Calculated properties

- Hf2Al2NbN5 (hafnium aluminum niobium nitride) (R-3m): DFT-PBEsol cell volume per atom 10.1 Å³/atom
- Nb-Cu compound Nb3Cu (Pm-3n): r2SCAN-L cell volume per atom 16.7 Å³/atom
- Zr2CoPtSi2 (zirconium cobalt platinum silicide) (C2/m): DFT (r2SCAN) cell volume per atom 15.5 Å³/atom
- Ba-Pb compound BaPb3 (R-3m), +1.6% biaxial strain in the (0001) plane: optB88-vdW cell volume per atom 37.5 Å³/atom
- Ni-Ag-Cu-In compound Ni2AgCuIn2 (P-6m2): r2SCAN+rVV10 cell volume per atom 15.1 Å³/atom
- Li2HgGeTe2S2 (C2): PET-OMAD-S+D3(BJ) (machine-learned potential) cell volume per atom 24.1 Å³/atom
- Ag2ZnSiO4 (Pc): DFT-PBEsol cell volume per atom 12.8 Å³/atom [experiment: volume = 12.98 Å³/atom (diffraction)]
- scandium polonide (P63/mmc): r2SCAN+SOC cell volume per atom 28.1 Å³/atom [experiment: volume = 26.50 Å³/atom (diffraction)]
- Pd-Co-Ni compound Pd4Co5Ni (P-6m2): DFT-PBEsol cell volume per atom 12.3 Å³/atom
- Pt3NiS8 (R-3m): r2SCAN+D3(BJ) cell volume per atom 19.1 Å³/atom
- Hf4Pt7Ge6 (hafnium platinum germanide) (Im-3m), at 2.5 GPa: PET-OMat-S (machine-learned potential) cell volume per atom 16.8 Å³/atom
- Ca-Al-Bi compound CaAl2Bi2 (P63/mmc): hybrid DFT (HSE06) cell volume per atom 30.3 Å³/atom
- Ni3PtCu3 (R3m): SevenNet-l3i5 (machine-learned potential) cell volume per atom 12.2 Å³/atom
- Cr3Ge (Pm-3n), +1% uniaxial strain along [111]: AM05 cell volume per atom 11.6 Å³/atom
- W2Ru (P-3m1): MACE-MPA-0 (machine-learned potential) cell volume per atom 15.3 Å³/atom
- Mg3Be2Se3Te2 (R3m), at 4 GPa: SevenNet-l3i5 (machine-learned potential) cell volume per atom 19.5 Å³/atom
- AgInSb (silver indium antimonide) (R3m): DFT-PBEsol (remark: doubtful: it relaxed to a cell whose proportions differ from the given one's by over 8%) cell volume per atom 22.7 Å³/atom
- I2Br (C2): HSE06+D3 (remark: doubtful: it relaxed to a cell whose proportions differ from the given one's by over 8%) cell volume per atom 45.6 Å³/atom
- CuInSnTe4 (copper indium tin telluride) (Imma): DFT (r2SCAN) cell volume per atom 30.4 Å³/atom
- Sr3HfTiMnO9 (P3m1): DFT (r2SCAN) cell volume per atom 12.2 Å³/atom
- ZrSn3S5Te3 (P3m1): r2SCAN+D3(BJ) cell volume per atom 26.3 Å³/atom
- Zr2AlC MAX phase (P63/mmc): DFT-PBEsol cell volume per atom 17.0 Å³/atom
- Bi2GeTe4 (I-4m2): DFT-PBEsol cell volume per atom 32.2 Å³/atom [experiment: Bi2GeTe4 (R-3m): volume = 29.61 Å³/atom (diffraction)]
- TiSn3S6Se2 (C2), -0.8% biaxial strain in the (100) plane: DFT (r2SCAN) cell volume per atom 23.6 Å³/atom
- Nb-Ir-Pd compound Nb5Ir4Pd (P4/mmm): optPBE-vdW cell volume per atom 16.3 Å³/atom
- Mg2CdHgTe4 (magnesium cadmium mercury telluride) (I-4), -1.5% biaxial strain in the (001) plane: hybrid DFT (HSE06) cell volume per atom 34.1 Å³/atom
- CdSiP2 (I-42d): DFT (r2SCAN) cell volume per atom 21.2 Å³/atom
- Mo-Pt-Ni compound MoPt4Ni3 (I4/mmm), at 4.5 GPa: PET-OMat-S (machine-learned potential) cell volume per atom 13.6 Å³/atom
- InHBrI (P3m1): rev-vdW-DF2 cell volume per atom 23.3 Å³/atom
- Fe7Si2O12 (C2/c): rMS-RPBEl cell volume per atom 10.4 Å³/atom
- Sn2Si4C5Ge (Pmm2), at 10 GPa: HISS cell volume per atom 12.6 Å³/atom
- WV3O8 (tungsten vanadium oxide) (Cmmm), -2% biaxial strain in the (001) plane: DFT-PBEsol cell volume per atom 9.9 Å³/atom